First-principles data

Within PBE0, perovskite neodymium scandate is found to have a volume of 13 Å³/atom. When it is measured, the volume is 12.91 Å³/atom (diffraction).
Within a thermal average over PBEsol's bands (fitted to HSE06's), AlScCO [P6$_3$mc] is found to have a holes' conductivity mass on HSE06's bands of 0.861 mₑ.
Within r2SCAN+rVV10, the (101) surface of Bi$_2$RhLa [P4/nmm] is found to have a work function of 4.1 eV.
Nd₃AgGeSe₇ [P6₃, hexagonal] was studied in an optimally tuned hybrid (remark: 4f levels left out), where its calculated band gap equals 2.5 eV.
Within rev-vdW-DF2, Y3C [R-3m] is found to have a volume of 25 Å³/atom.
Within r2SCAN+rVV10, with independent particles, Ta$_4$FeS$_8$ [P6$_3$/mmc] is found to have a film's extinction coefficient k at 365 nm of 1.36 and a film's refractive index n at 365 nm of 3.28.
Within r2SCANh, LiLa3Ti2O9 [P21/c] is found to have a calculated band gap of 4.1 eV.
GaDy$_3$O$_6$ [Cmc2$_1$] was studied in r²SCAN, where its bulk modulus equals 157 GPa.
LiCaAs [Pnma] was studied in r²SCAN, where its bulk modulus equals 46 GPa.
β-gallia [C2/m] was studied in strained cells' levels (r2SCAN, without spin-orbit coupling), where its electrons' deformation potential equals 7.4 eV.
Within r²SCAN, ZnMg$_3$O$_4$ [Cm] is found to have a lattice thermal conductivity along a at 300 K by the Boltzmann equation in r2SCAN of 31.87 W/(m K), a lattice thermal conductivity along b at 300 K by the Boltzmann equation in r2SCAN of 41.52 W/(m K), a lattice thermal conductivity along c at 300 K by the Boltzmann equation in r2SCAN of 30.71 W/(m K), a free path beyond which half of the heat is carried at 300 K by the Boltzmann equation in r2SCAN of 66.6 nm, a mean lattice thermal conductivity with one isotope of each element at 300 K by the Boltzmann equation in r2SCAN of 37.13 W/(m K) and a share of the heat-carrying phonons' scattering that is by four-phonon collisions in r2SCAN at 300 K of 4.5 %.
Within r²SCAN, ZnAgPS$_4$ [Pna2$_1$] is found to have a magnetic moment of 0.0 μB/atom.
Within HSE06+D3, ThOTe [P4/nmm] is found to have a lattice thermal conductivity along a at 300 K by the Boltzmann equation in HSE06 of 10.10 W/(m K), a lattice thermal conductivity along b at 300 K by the Boltzmann equation in HSE06 of 10.10 W/(m K), a lattice thermal conductivity along c at 300 K by the Boltzmann equation in HSE06 of 5.35 W/(m K), a share of the heat-carrying phonons' scattering that is by four-phonon collisions at 300 K by the Boltzmann equation in HSE06 of 5.8 %, a lattice thermal conductivity in its best direction at 300 K by the Boltzmann equation in HSE06 of 10.10 W/(m K) and a free path beyond which half of the heat is carried at 300 K by the Boltzmann equation in HSE06 of 23.9 nm.
Ta$_2$YN$_4$ [Cmcm] was studied in r²SCAN, where its spin polarisation of the current, negative for the minority spin equals 0.00 %, its lowest plasma frequency of any direction equals 1.40 eV, its highest plasma frequency of any direction equals 4.41 eV, its resistivity times mean free path equals 34.2 10⁻¹⁶ Ω m², its resistivity times mean free path, along the best axis equals 16.4 10⁻¹⁶ Ω m² and its resistivity times mean free path, along the worst axis equals 97.3 10⁻¹⁶ Ω m².
Bi$_3$Th$_4$ [I-43d] was studied in r2SCAN+rVV10, Reuss's bound at 300 K, where its Reuss bulk modulus at 300 K by r2SCAN with dispersion forces equals 73.0 GPa.
AlCoFe$_6$ [R-3m] was studied in r²SCAN, where its ratio of the second-greatest to the greatest of the three principal plasma energies equals 0.94, its share of sunlight that a flat surface absorbs equals 37 %, its transmittance of daylight through a film 200 nm thick equals 0.00 %, its plasmonic quality −ε1/ε2 at 555 nm equals 0.10, its reflectance at 555 nm equals 53 % and its contrast of the reflectance between polarisations at 555 nm equals 2 points.